Computed values

Crystal & Space group & System & Theory & Result & measured \\
\hline
FeB-type TiSi & Pnma & - & PBE & lattice constant a 6.534 Å; lattice constant b 3.646 Å; lattice constant c 5.006 Å; density 4.229 g/cm³; mean distance to the nearest neighbour 2.486 Å; shortest distance between two atoms 2.406 Å & a = 6.55, b = 3.64, c = 4.99 Å (published cell of synthetic TiSi, on the paper's own axes), density 4.21 g/cm³ (X-ray) \\
Mg2SiO4 & Fd-3m & - & PBEsol & lattice constant a 8.077 Å; density 3.547 g/cm³; mean distance to the nearest neighbour 1.785 Å; mean distance from Si to its 4 nearest neighbours 1.673 Å & a = 8.063 Å (diffraction), density 3.56 g/cm³ (ringwoodite) \\
monoclinic ordered Ge$_{0.5}$Si$_{0.5}$O$_{2}$ & P2/c & - & PBE & lattice constant a 4.258 Å; lattice constant b 5.256 Å; lattice constant c 4.688 Å; density 5.215 g/cm³; mean distance to the nearest neighbour 1.809 Å; β of the conventional cell 91.30 ° & - \\
Na3CuO2 & C2/c & - & PBEsol & lattice constant a 7.930 Å; lattice constant b 10.44 Å; lattice constant c 5.276 Å & - \\
fergusonite yttrium orthoniobate & - & Ti on the Nb site, sublattice concentration 1/4 & r2SCAN & lattice constant a 7.053 Å; lattice constant b 10.95 Å; lattice constant c 5.069 Å; mean distance from the doped site to its 4 nearest neighbours 1.867 Å; change in volume per atom -0.774 % & - \\
2H-SiC & P63mc & Bi substituting for Si, 1 in 18 & PBE & lattice constant a 3.136 Å; lattice constant c 5.139 Å; mean distance from the doped site to its 4 nearest neighbours 2.238 Å; change in volume per atom 4.199 % & - \\
orthorhombic TiGeSi & Fdd2 & Ga on the Si site, sublattice concentration 1/12 & PBEsol & lattice constant a 4.883 Å; lattice constant b 8.640 Å; lattice constant c 8.370 Å; mean distance from the doped site to its 10 nearest neighbours 2.734 Å; change in volume per atom 0.620 % & - \\
hexagonal ordered WGe$_{0.5}$Si$_{0.5}$ & P-6m2 & - & PBEsol & lattice constant a 3.138 Å; lattice constant c 7.095 Å; density 12.85 g/cm³; mean distance to the nearest neighbour 2.516 Å; shortest distance between two atoms 2.495 Å & - \\
Mg2Cd2STe3 & Pmm2 & - & r2SCAN & lattice constant a 4.494 Å; lattice constant b 9.002 Å; lattice constant c 6.233 Å & - \\
β-tridymite silicon(IV) oxide & - & - & PBE & lattice constant a 5.306 Å; lattice constant c 8.660 Å; density 1.890 g/cm³; mean distance to the nearest neighbour 1.624 Å; mean distance from Si to its 4 nearest neighbours 1.624 Å & a = 5.01, c = 8.18 Å (α-tridymite, hexagonal cell), density 2.2 g/cm³ (high tridymite, high-temperature form) \\
monoclinic ordered In$_{0.625}$Al$_{0.375}$N & Cm & - & PBEsol & lattice constant a 12.45 Å; lattice constant b 3.352 Å; lattice constant c 11.68 Å & - \\
monoclinic In$_{2}$GaAlO$_{6}$ (indium gallium aluminum oxide) & Cm & Cd on the In site (4-fold site), sublattice concentration 1/6 & PBEsol & lattice constant a 12.23 Å; lattice constant b 3.185 Å; lattice constant c 5.959 Å; mean distance from the doped site to its 4 nearest neighbours 2.155 Å; change in volume per atom -0.419 % & - \\
tetragonal Ta$_{3}$W$_{2}$Cr$_{3}$N$_{4}$ (tantalum tungsten chromium nitride) & P4mm & C on the N site (next to 5 Ta and 1 W), 12.5% C substitution & PBE & lattice constant a 3.033 Å; lattice constant c 15.00 Å; mean distance from the doped site to its 6 nearest neighbours 2.194 Å; change in volume per atom 0.362 % & - \\
GeCS4 & I-4 & Sb substituting for Ge, 1 in 5 & r2SCAN & lattice constant a 5.447 Å; lattice constant c 8.250 Å; mean distance from the doped site to its 4 nearest neighbours 2.547 Å; change in volume per atom 3.220 % & - \\
CoSbS & P213 & Cl substituting for S, 1 in 8 & r2SCAN & lattice constant a 5.852 Å; mean distance from the doped site to its 4 nearest neighbours 2.483 Å; change in volume per atom 1.291 % & - \\
GeSi5N8 & Pm & C substituting for N (site 6 of 8), 1 in 16 & PBEsol & lattice constant a 7.740 Å; lattice constant b 2.958 Å; lattice constant c 7.722 Å; mean distance from the doped site to its 3 nearest neighbours 1.806 Å; change in volume per atom 1.302 % & - \\